{"formula": "pyrope garnet Al₂Mg₃O₁₂Si₃", "xc": "PBE+D3", "remark": "the highest of several", "zone-centre longitudinal optic mode frequency [cm⁻¹]": 1026}
{"formula": "1T-platinum disulphide", "xc": "HSEsol", "volume [Å^3/atom]": 19.8, "experimental value": "volume = 18.26 Å³/atom (diffraction)"}
{"formula": "rock-salt magnesium monosulfide", "xc": "AM05", "calculated energy gap [eV]": 2.76}
{"formula": "InSb2Se4Br", "sg": "C2/m", "xc": "r2SCAN+rVV10", "lattice parameter a [Å]": 20.929, "b [Å]": 4.005, "cell parameter along the c axis [Å]": 12.056, "β angle [deg]": 118.65, "experimental value": "a = 20.772, b = 4.002, c = 11.939 Å (293 K, X-ray diffraction, on the paper's own axes)"}
{"formula": "AsNaS₂", "sg": "#14", "xc": "HSEsol", "volume [Å^3/atom]": 22.7, "experimental value": "volume = 23.13 Å³/atom (diffraction)"}
{"formula": "ferberite (ferrous tungstate)", "xc": "HSE06", "lattice parameter a [Å]": 4.752, "b [Å]": 5.725, "cell parameter along the c axis [Å]": 4.967, "β angle [deg]": 89.76, "experimental value": "a = 4.725, b = 5.696, c = 4.95 Å (neutron powder diffraction, on the paper's own axes)"}
{"formula": "Cs3Bi2Br9", "sg": "P-3m1", "xc": "SCAN", "volume [Å^3/atom]": 39.0, "experimental value": "volume = 38.79 Å³/atom (diffraction)"}
{"formula": "zirconium nickel stannide half-Heusler", "xc": "r2SCAN+rVV10", "volume [Å^3/atom]": 18.9, "experimental value": "volume = 18.91 Å³/atom (diffraction)"}
{"formula": "K2FeGe3Se8", "sg": "P21", "xc": "PBE0", "enthalpy of formation [eV/atom]": -0.70}
{"formula": "cadmium selenochromite spinel", "xc": "r2SCAN+rVV10", "cohesive energy E_coh [eV/atom]": 3.63}
{"formula": "Fe3Al", "sg": "Fm-3m", "xc": "revTPSS", "enthalpy of formation [eV/atom]": -0.16, "experimental value": "formation enthalpy = -78 kJ/mol (assessed experimental data)"}
{"formula": "scheelite-type barium molybdate(VI)", "sg": "#88", "case": "using the r²SCAN-relaxed structure", "xc": "DD-RSH-CAM with spin-orbit coupling", "calculated energy gap [eV]": 7.44, "experimental value": "optical gap = 4.5 eV (scheelite, powder, ball-milled 5 h at 500 rpm, crystallite size 24 nm, UV-Vis absorption)"}